Simulation summary

CHGNet 0.3.0 (machine-learned potential) predicts that hexagonal tungsten mononitride (space group P-6m2, No. 187) has an atomic volume of 10.4 Å³/atom. In the lab, it shows a volume of 10.23 Å³/atom (diffraction).
r2SCAN predicts that ThMoB4 (space group Cmmm, No. 65) has an atomic volume of 11.4 Å³/atom. In the lab, it shows a volume of 11.35 Å³/atom (diffraction).
SevenNet-0 (machine-learned potential) gives Ti4TaCN4 (space group Imm2) an atomic volume of 9.9 Å³/atom.
EAM (force field) predicts that FeCo9 (space group P-6m2, No. 187) has an atomic volume of 11.2 Å³/atom.
PET-MAD-S 1.6 (machine-learned potential) predicts that PbCd2F6 (space group I4/mmm) (-1.5% biaxial strain in the (001) plane) has an atomic volume of 14.1 Å³/atom.
LDA predicts that monoclinic molybdenum(IV) telluride has an atomic volume of 24.8 Å³/atom. In experiments on MoTe2 (P63/mmc), the volume is 24.96 Å³/atom (diffraction).
rev-vdW-DF2 gives GaB5N3P3 (space group P-6m2, No. 187) an atomic volume of 13.3 Å³/atom.
rVV10 gives rock-salt GeSe (space group Fm-3m) (at 4 GPa) an atomic volume of 22.2 Å³/atom. When GeSe (Pnma) at ambient pressure is measured, the volume is 22.91 Å³/atom (diffraction).
PBE gives GaAlN2 (space group R3m, No. 160) an atomic volume of 11.3 Å³/atom.
PET-MAD-S 1.6 (machine-learned potential) gives CdHg3Zn2O6 (space group P3m1) an atomic volume of 15.1 Å³/atom.
MACE-MPA-0 (machine-learned potential) predicts that Co2PtNi9 (space group P4/mmm, No. 123) has an atomic volume of 11.4 Å³/atom.
PBEsol predicts that LaYAl2O6 (space group R32) (+1.2% uniaxial strain along [0001]) has an atomic volume of 10.6 Å³/atom.